Calculated properties

We ran HSE06 on tetragonal Br6TeTl2 (space group P4/mnc, No. 128) and found that its E_f is -0.7 eV per atom.
We ran r²SCAN on siderite (iron carbonate) (space group R-3c, No. 167) and found that its energy required to separate the solid into free neutral atoms is 5.60 eV per atom.
We ran MS2 on fluorite cadmium fluoride and found that its a-axis lattice constant is 5.392 Å. In experiments on CdF2 (Fm-3m), a = 5.388 Å.
When orthorhombic Cu2Y (space group Imma, No. 74) is calculated with HSEsol, the E_f is -0.2 eV per atom.
We ran B3LYP on CsCl-type IrLu and found that its E_f is -1.2 eV per atom. Measurements on it find a formation enthalpy of -171 kJ/mol, or -0.886 eV/atom (298 K, high temperature calorimetry).
We ran r2SCAN+D3 on wurtzite BeO (space group P63mc) and found that its a-axis lattice constant is 2.681 Å and its unit-cell parameter c is 4.354 Å. Experiment gives it a = 2.698, c = 4.379 Å (wurtzite).
We ran BEEF-vdW on tetragonal P2S8Zn3 (space group P-4n2, No. 118) and found that its computed electronic band gap is 2.5 eV. When it is measured, the band gap is 3.12 eV (optical).
When diaspore (AlO(OH)) (space group Pnma) is calculated with HSE06, the bulk modulus is 155 GPa. Experiment gives it a bulk modulus of 145.3 GPa (ultrasonics by Haussühl).
When Bi2MoO6 (space group P21/c) is calculated with revPBE (remark: it relaxed far from the starting structure), the V/N is 19 Å3/atom. As measured, Bi2MoO6 (Pca21) has a volume of 13.62 Å³/atom (diffraction).
When bcc Fe (space group Im-3m) is calculated with rVV10, the V/N is 11 Å3/atom. Measurements on it find a volume of 11.70 Å³/atom (8 K, diffraction).
When cubic LuPd3 (space group Pm-3m, No. 221) is calculated with PBEsol, the V/N is 16 Å3/atom. As measured, LuPd3 (Pm-3m) has a volume of 16.35 Å³/atom (diffraction).
We ran PBE0 on α-lanthanum sulfide and found that its V/N is 25 Å3/atom. When it is measured, the volume is 25.78 Å³/atom (diffraction).